- Cu2HgGeTe3S (Cm): r2SCAN+rVV10 net magnetic moment μ 0.00 μ_B/atom
- V2BeSi3 (C2221), spin-orbit: if heavy: anisotropic Eliashberg theory in r2SCAN anisotropic Migdal–Eliashberg critical temperature T_c (r²SCAN, SOC-corrected where applicable) 0.0 K
- BeTiO3 (R-3): r2SCANh mean atomic volume 9.6 Å3/atom
- FeB4O7 (Cmcm): r2SCAN+U, with HSE06's ε∞ total (electronic + ionic) dielectric constant 9.0
- Zn3TeS2 (Cmc2_1): DD-RSH-CAM with spin-orbit coupling calculated bandgap difference (lowest direct − fundamental, DD-RSH-CAM) 0.00 eV
- ZnAlB6 (Cmce): r²SCAN net magnetic moment μ 0.00 μ_B/atom
- TiNb3Te3I5 (100) (Cm): r2SCAN+rVV10 surface energy per unit area 0.35 J/m²
- Th3N4 (I-43d): HSE calculated lowest direct bandgap 2.79 eV, density ρ 11.36 g/cc, energy relative to competing phases 111 meV atom⁻¹; vs experiment: Th3N4 (Al4C3 type, R-3m): density 10.54 g/cm³ (298 K, X-ray density, X-ray powder diffraction)
- 4H-Ag (P6_3/mmc): r2SCAN, harmonic highest frequency in the r²SCAN phonon dispersion 165 cm⁻¹, lowest phonon frequency at cell-doubling wave vectors from r2SCAN (negative values denote imaginary modes) 26 cm⁻¹, ratio of upper to lower edge energy of the lowest-energy phonon gap with the r2SCAN meta-GGA (taken as 1 if gapless) 1
- Sr3AgHBrF3 (001) (Pmmn): r²SCAN work function 3.16 eV
- Rh2Te5 (P-1): r2SCAN+rVV10 formation energy -0.41 eV/atom
- V3N (P2_1), spin-orbit: if heavy: isotropic Eliashberg theory in r2SCAN T_c (iso. Eliashberg, r2SCAN, incl. any SOC correction) 0.4 K
- Mg2Ir3Si (P63/mmc), spin-orbit: if heavy: Eliashberg theory (on r2SCAN's linear response, with PBEsol's spin-orbit correction) isotropic Migdal–Eliashberg critical temperature 11.0 K, anisotropic Migdal–Eliashberg critical temperature T_c (r²SCAN, SOC-corrected where applicable) 11.5 K, λ 1.58, Allen-Dynes logarithmic average frequency ω_ln (r2SCAN, any SOC correction included) 8.1 meV, r2SCAN electronic specific heat coefficient γ, including any spin-orbit correction 24.10 mJ/(mol K²), defect-free London length λ_L calculated with r2SCAN, including the spin-orbit correction if any 118 nm
- HP-Bi2O3: r2SCAN+rVV10 formation energy -1.32 eV/atom; vs experiment: Bi2O3 (P21/c): formation enthalpy -570.7 kJ/mol (298 K, Kubaschewski thermochemical tables)
- K3Y2ScS6 (C2/m): r2SCAN with the gap of HSE06, with independent particles film k at 193 nm 1.07, film n at 193 nm 2.27
- Bi2Sb2Te (10-14) (R-3m): r2SCAN+rVV10 work function 4.47 eV